PBE+D3(BJ) predicts that Bi₂SSeTe (space group R3m, No. 160) (biaxial ε∥ = +1%, (0001) plane) has a computed bandgap of 0.19 eV. HSE06@PBE predicts that strontium dibromide (space group Fm3̄m, No. 225) (with the lattice vectors of SrCl₂) has a computed bandgap of 5.43 eV. RPBE gives TiMoCo (space group Ima2) a computed bandgap of 0.00 eV. GW (G0W0 from PBE) gives HfZrO4 (space group Pmmn) (+1% uniaxial strain along [100]) a computed bandgap of 5.82 eV. As measured, unstrained Ga2PAs (alloy, F-43m) has a band gap of 2.0 eV (300 K). HSE06@PBE predicts that Ga2PAs (space group Pmn21) (-1% biaxial strain in the (001) plane) has a computed bandgap of 1.95 eV. optB86b-vdW predicts that Pt₂ThSi₂ (space group P4/nmm, No. 129) has a computed bandgap of 0.00 eV. In experiments on SiC (P63mc), the band gap is 2.86 eV (8H, indirect, exciton gap). HSE06@PBE gives 8H-carborundum (space group P6₃mc, No. 186) a computed bandgap of 2.71 eV. GFN1-xTB (tight binding) gives ordered Sn₀.₁Ge₀.₈Si₀.₁ (space group Cm, No. 8) (biaxial ε∥ = +1.5%, (001) plane) (remark: doubtful: so small a gap may close between the k-points) a computed bandgap of 0.08 eV.